Crystal, Space group, Case, Functional, Remark, Result, experimental value
Zr5Ge2Bi2, Cmce, -, r2SCAN, -, calculated band-gap energy 0.00 eV, -
Bi2Mg2Ba, P-3m1, -, r²SCAN+rVV10, -, cell volume per atom 33.8 A^3/atom, volume 33.63 Å³/atom (diffraction)
Sr2O2F2, C2/m, -, HSE06, -, calculated band-gap energy 5.01 eV, -
Ba3Rh4Zn4, I-43m, (110) surface, r2SCAN, -, E_surf 0.91 J/m2, -
Fe2Cs3F9, P6_3/mmc, neutral vacancy on the Fe sublattice, r²SCAN+U, -, change in total supercell magnetisation on introducing a vacancy 8 μ_B, -
Ni12Zr2P7(12-31) slab, P-6, -, r2SCAN, -, meta-GGA (r2SCAN) adsorption energy for *F -1.831 eV, -
SnAg2SrS4, I222, -, r2SCAN, -, hydrogenic acceptor level depth EA − EV 42.6 meV; acceptor Bohr radius 12.2 Å; hydrogenic donor binding energy 26.6 meV; effective donor Bohr radius aD 19.3 Å; static permittivity εs in the screened Coulomb potential of a point charge 14.1, -
CdOsSc2(110) slab, Fm-3m, -, r2SCAN, -, work function Φ 3.96 eV, -
Sn6V6Y, P6/mmm, -, r2SCAN, -, ΔEf -0.26 eV/atom, -
δ-Al3Ni2, -, -, r2SCAN, -, cell volume per atom 13.5 A^3/atom, -
MgCoGe2, Cmcm, (010) surface, r2SCAN, "on (010), N next to Mg, H to Ge and Mg", r2SCAN final-state (FS) energy of NH3 split into neighbouring adsorbates -0.76 eV, -
Co2MnLu2(013) slab, Immm, -, r2SCAN, -, E_surf 1.54 J/m2, -
NiTa2Se4(0001) slab, P-3m1, -, r²SCAN+rVV10, -, work function Φ 5.36 eV, -
Ni16GeP5, P-1, -, r2SCAN, -, ΔEf -0.44 eV/atom, -
Co2N, P4/mmm, -, r2SCAN, -, density 7.74 g cm⁻³; formation energy ΔEcp relative to the most competing phases 184 meV per atom; cohesive energy Ec 4.57 eV/atom; total DOS at the Fermi energy 0.65 per eV per atom, Co2N (Pnnm): density 7.66 g/cm³ (X-ray density)
antiperovskite ZnMn3N, -, -, r2SCAN, -, rigidity modulus 79 GPa; Young's modulus 197 GPa, -
BiTeO4, Cc, -, HSE06+D3, -, magnetic moment 0.00 μB/atom, -
delafossite CrPdO2, -, -, r2SCAN, -, density 7.08 g cm⁻³; formation energy ΔEcp relative to the most competing phases -24 meV per atom; cohesive energy Ec 5.01 eV/atom; total DOS at the Fermi energy 0.13 per eV per atom, -
Cu3AsSe2S2, C2, -, r²SCANh, -, ΔEf -0.27 eV/atom, -
Ga2Mg4Y(211) slab, P4_2/mnm, -, r2SCAN, "on (211), next to Ga, Mg and Y", r2SCAN final-state (FS) energy of H2 split into neighbouring adsorbates -0.70 eV, -
GaMg2AgS4(110) slab, I-42m, -, r2SCAN, -, E_surf 0.59 J/m2, -
InMgBr3(102) slab, Pnma, -, r²SCAN+rVV10, -, E_surf 0.22 J/m2, -
In2Ag3, P-3m1, -, r2SCAN, -, ΔEf -0.04 eV/atom, -
Au6Pd(10-17) slab, R-3m, -, r2SCAN, -, E_surf 1.03 J/m2, -